DFT results

With PBE+D3, we obtain for a two-dimensional structure of rhombohedral In$_2$TeSe (space group No. 160) (3L) (remark: doubtful) an electron affinity χ of 3.87 eV.
With DFT-PBE, we obtain for an As-for-P substitution in trigonal Pd$_3$P$_2$S$_8$ (space group No. 164) (1 of 4 replaced) (remark: doubtful: it includes the strain energy of another functional's geometry) an energy of substitution of 1.14 eV.
Calculations on chalcopyrite MgSiAs$_2$ (space group No. 122) with DFT-PBEsol yield a volume per atom of 23.4 A^3/atom.
Calculations on Cl substituting for S (site 4 of 8) in Cd3Zn5S8 (space group P3m1) (4.17% Cl) with DFT-r2SCAN yield an a-axis length of 3.940 angstrom, a unit-cell edge length c of 26.20 angstrom, a mean distance between the dopant and its 4 nearest neighbours of 2.651 angstrom and a ΔV$_{atom}$/V$_{atom}$ of 1.619 %.
With PET-OMat-S (machine-learned potential), we obtain for a neutral Se monovacancy (site 2 of 3) in trigonal WNbSe$_3$Te (space group No. 156) (vs. pure elements, 24 atoms/cell) (remark: doubtful: it includes the strain energy of another functional's geometry) a formation energy E$_f$ of 2.51 eV.
With DFT-PBE, we obtain for α-Ti (space group P63/mmc) a density of states within about 0.4 eV of the Fermi energy of 1.252 states/eV per atom.
Calculations on Ti3GeAs4O2 (space group P1) with MACE-MPA-0 (machine-learned potential) (remark: doubtful) yield a volume per atom of 22.2 A^3/atom.
Calculations on the (111) surface of Ag (space group Fm-3m) (12.0 Å film) with RPBE yield a density of states within about 0.2 eV of the Fermi energy of 0.297 states/eV per atom.
With DFT-r2SCAN, we obtain for the (10-10) surface of wurtzite InP (space group P63mc) (14.4 Å film) a theoretical min. direct gap of 1.355 eV. As measured, InP (P63mc) has a band gap of 1.42 eV (nanostructure, 300 K, photoluminescence).
With DFT-PBE, we obtain for monoclinic Ir$_3$PdSi$_4$ (space group No. 6) a density of states within about 0.4 eV of the Fermi energy of 0.235 states/eV per atom.
With DFT-r2SCAN, we obtain for rhombohedral Pb$_5$S$_3$Se$_2$ (space group No. 166) (remark: doubtful: it includes the strain energy of another functional's geometry) a formation energy from the elements of -0.69 eV atom⁻¹.
Calculations on a two-dimensional structure of Bi$_2$MnTe$_4$ with DFT-r2SCAN yield a valence band maximum below the vacuum level of 4.87 eV.
With SCAN, we obtain for trigonal CeSrO$_3$(11$\bar{2}$0) surface (space group No. 156) (5.8 Å thin film) (remark: doubtful: it includes the strain energy of another functional's geometry) a surface energy σ of 1.03 J/m².
With LAK, we obtain for a film, in (110) orientation, of Si$_2$N$_2$O (t ≈ 9 Å, outermost N atoms replaced with P) an electron affinity χ of 3.65 eV.
With DFT (LDA), we obtain for a Cl-for-S substitution in a sheet of SnHfS$_2$Se$_2$ (Cl doping level: 25%) (remark: doubtful) an E$_{vac}$ − E$_F$ of 5.44 eV.
With DFT-PBEsol, we obtain for the (100) surface of CsTlP2S6 (space group Imm2) (14.2 Å film) a valence band maximum below the vacuum level of 5.70 eV.